Computed values

Within PBE, strontium lead fluoride (SrPbF4) (R-3m) (+2% biaxial strain in the (0001) plane) is found to have a strain energy E_s of 3.387 meV/atom and a half-trace of the in-plane stress tensor (compression negative) of 1.808 GPa.

When Ag (Fm-3m) is measured, the volume is 17.06 Å³/atom (diffraction). Ag (Fm-3m) was studied in PBEsol, where its cell volume per atom equals 16.6 Å³ per atom.

In the lab, ZrSi (Cmcm) shows a volume of 17.49 Å³/atom (diffraction). Within PBEsol, zirconium monosilicide (Cmmm) is found to have a cell volume per atom of 17.5 Å³ per atom.

terbium cobalt arsenide (TbCo3As) (P4/nmm) was studied in PBE (remark: 4f levels left out), where its computed gap between occupied and unoccupied bands at the sampled k-points (may overestimate the band gap, reported as 0 below 0.1 eV) equals 0.00 eV.

Within rev-vdW-DF2, HfSi4C3Ge2 (R3m) is found to have a formation energy from the elements of 0.04 eV atom⁻¹.

Within PBEsol, AgGa4 (Ccce) is found to have a cell volume per atom of 18.3 Å³ per atom.

Within GFN1-xTB (tight binding), ordered BiTe0.25Se0.75 (R-3m) is found to have a cell volume per atom of 25.9 Å³ per atom.

Within Stillinger-Weber (force field), ordered Hg0.25Zn0.75S (P-4m2) (-2.4% biaxial strain in the (001) plane) is found to have a cell volume per atom of 20.6 Å³ per atom.

A15 V3Al was studied in PET-OMat-S (machine-learned potential), where its frequency of the lowest Γ-point optical mode (negative values denote imaginary frequencies) equals 93.92 cm-1.

InAlSb2 (P3m1) was studied in LDA, where its frequency of the lowest Γ-point optical mode (negative values denote imaginary frequencies) equals 37.23 cm-1.

Within optB88-vdW, ordered Zr0.75Ti0.25N (R-3m) (remark: doubtful: it includes the strain energy of another functional's geometry) is found to have a formation energy from the elements of -1.95 eV atom⁻¹.

TiSiC2 (P6_3mc) was studied in PET-MAD-S 1.6 (machine-learned potential), where its formation energy from the elements equals -0.26 eV atom⁻¹.

Hg2SeTe (R3m) was studied in PBE, where its volumetric mass density equals 7.447 g/cm3, its mean distance to the closest neighbouring atom equals 2.754 angstrom, its lattice parameter a equals 4.577 angstrom, its c-axis length equals 22.40 angstrom and its shortest Hg–X distance (X any atom) equals 2.699 angstrom.

titanium chromium molybdenum nitride (Ti4CrMoN6) (C2/m) (+3.6% uniaxial strain along [100]) was studied in PBEsol, where its mean density of states in a window of roughly ±0.4 eV centred on E_F equals 0.464 states/eV per atom, its spin polarisation in the vicinity of the Fermi level equals 6.79 %, its maximum spin magnetic moment on a single atom equals 1.881 μB, its strain energy E_s equals 13.44 meV/atom and its stress along the uniaxial loading direction (positive for tension) equals 12.71 GPa.

Within HSE06@PBE, GeSi2N4 (R3m) is found to have a computed minimum direct energy gap of 3.950 eV.

Within PW91, titanium bismuth aluminum oxide (TiBiAl2O6) (R32) is found to have a computed energy band gap of 0.00 eV.

manganese monoselenide (R-3m) (-1% biaxial strain in the (0001) plane) was studied in HSE06 (remark: doubtful: it includes the strain energy of another functional's geometry), where its strain energy E_s equals 5.424 meV/atom.

KCoSbO4 (R-3) was studied in r2SCAN, where its maximum spin magnetic moment on a single atom equals 2.690 μB.

Measurements on HfGeO4 (I41/a) find a volume of 10.34 Å³/atom (diffraction). Within PBE, HfGeO4 (P-4m2) is found to have a cell volume per atom of 10.9 Å³ per atom.

Within MACE-MPA-0 (machine-learned potential), ordered Na0.5Li0.5Ta0.5Nb0.5O3 (R3) is found to have a frequency of the lowest Γ-point optical mode (negative values denote imaginary frequencies) of 131.6 cm-1.

erbium tantalum carbide (ErTaC2) (R-3m) was studied in PBEsol, where its net magnetic moment μ equals 0.70 Bohr magnetons per atom.

Within SevenNet-l3i5 (machine-learned potential), Mn3Co3GaSn intermetallic (P4mm) is found to have a B_0 of 191 GPa.

strontium titanium niobium oxide (Sr2TiNbO6) (P4/mmm) (+1.6% biaxial strain in the (100) plane) was studied in PBEsol, where its mean density of states in a window of roughly ±0.2 eV centred on E_F equals 0.206 states/eV per atom.

Experimentally, GeSe (Pnma) has a band gap of 1.16 eV (orthorhombic). Within rev-vdW-DF2, alpha-germanium(II) selenide is found to have a computed energy band gap of 0.62 eV.

Within r²SCAN+rVV10, ordered Cd0.5Zn0.5O (P3m1) is found to have a computed energy band gap of 0.35 eV.

Within PW91, KLiTa2O6 (Cmmm) (remark: doubtful: it includes the strain energy of another functional's geometry) is found to have a formation energy from the elements of -2.65 eV atom⁻¹.

Within PBE, nickel cadmium germanide (Ni4Cd3Ge3) (P2/m) (at 20 GPa) is found to have a computed energy band gap of 0.00 eV.

In the lab, Bi2Se3 (Pnma) shows a volume of 28.11 Å³/atom (diffraction). Within GFN1-xTB (tight binding), Bi2Se3 (Pnma) is found to have a cell volume per atom of 25.1 Å³ per atom.

Within AM05, CrNbS2O10 (P4) is found to have a cell volume per atom of 11.2 Å³ per atom.

Within r2SCAN, ScGaBN3 (P-3m1) is found to have a hole conductivity effective mass (directional harmonic mean) of 1.095 mₑ.

As measured, LuB2 (P6/mmm) has a volume of 11.26 Å³/atom (diffraction). Within PBEsol, AlB2-type lutetium diboride (P6/mmm) is found to have a cell volume per atom of 10.9 Å³ per atom.

rubidium samarium iron arsenide (RbSmFe4As4) (P4/mmm) was studied in PBE, where its formation energy from the elements equals -0.44 eV atom⁻¹.